Formula, Space group, Functional, Result, expt.
KCd2AtO6, "R3, no. 146", HSE06 hybrid DFT, calculated smallest direct gap 1.81 eV; calculated energy gap including spin-orbit interaction 1.79 eV; calculated minimum vertical band gap in the presence of SOC 1.84 eV, -
PbO, "Imm2, no. 44", HSE06 hybrid DFT, calculated smallest direct gap 2.27 eV; calculated energy gap including spin-orbit interaction 1.77 eV; calculated minimum vertical band gap in the presence of SOC 2.24 eV, "PbO (P4/nmm): smallest direct gap 2.84 eV (300 K, optical absorption); PbO (phase not stated): band gap 2.8 eV"
Na2InMoF8, "Cmmm, no. 65", r2SCAN+U, calculated smallest direct gap 3.08 eV, -
C5H5CoN7O2, P21/c, HSE06 hybrid DFT, calculated smallest direct gap 3.37 eV, -